{"formula": "NaNbS2", "sg": "P63/mmc", "observed": "volume = 17.81 Å³/atom (diffraction)", "xc": "rVV10", "V/N [A^3/atom]": 18.2}
{"formula": "HfRu2N3", "sg": "P-3m1", "xc": "PBEsol", "V/N [A^3/atom]": 10.0}
{"formula": "rock-salt SnTe", "sg": "Fm-3m", "observed": "volume = 31.11 Å³/atom (diffraction)", "xc": "r²SCAN", "V/N [A^3/atom]": 32.3}
{"formula": "Ga4Al4N7As", "sg": "Pm", "xc": "PBE", "V/N [A^3/atom]": 12.5}
{"formula": "ZrHfSiGe", "sg": "Pmm2", "xc": "PBEsol", "V/N [A^3/atom]": 17.9}
{"formula": "B2 ZrRu", "sg": "Pm-3m", "observed": "volume = 17.21 Å³/atom (diffraction)", "xc": "LDA", "V/N [A^3/atom]": 16.4}
{"formula": "Cu4In3GaO8", "sg": "P-3m1", "case": "+0.75% equibiaxial strain in (0001)", "xc": "MACE-MPA-0 (machine-learned potential)", "V/N [A^3/atom]": 13.8}
{"formula": "Hf3Zr3N4", "sg": "C2/m", "case": "+3% uniaxial deformation along [001]", "xc": "PBE", "V/N [A^3/atom]": 14.5}
{"formula": "ZrNb3C4", "sg": "R-3m", "xc": "vdW-DF", "V/N [A^3/atom]": 12.0}
{"formula": "HfGeZrTiO8", "sg": "I-4", "case": "+1.6% equibiaxial strain in (001)", "xc": "PET-MAD-S 1.6+D3(BJ) (machine-learned potential)", "V/N [A^3/atom]": 10.7}
{"formula": "PbSn2C3", "sg": "P3m1", "case": "-1% uniaxial strain along [0001]", "xc": "PBEsol", "V/N [A^3/atom]": 16.5}
{"formula": "thortveitite-type Y2Si2O7", "observed": "volume = 12.91 Å³/atom (100 K, diffraction)", "xc": "PBEsol", "V/N [A^3/atom]": 13.0}
{"formula": "Ni2Sn", "sg": "P63/mmc", "xc": "LDA", "V/N [A^3/atom]": 13.0}
{"formula": "Ca2TiSnO6", "sg": "P4/mmm", "case": "3 GPa", "xc": "PBEsol", "V/N [A^3/atom]": 12.0}
{"formula": "Nb2O5", "sg": "I4/mmm", "observed": "Nb2O5 (C2/c): volume = 11.91 Å³/atom (diffraction)", "xc": "PBEsol", "V/N [A^3/atom]": 18.8}
{"formula": "zinc-blende GaN", "sg": "F-43m", "observed": "GaN (P63mc): volume = 11.52 Å³/atom (diffraction)", "xc": "PET-OMAD-S (machine-learned potential)", "V/N [A^3/atom]": 11.4}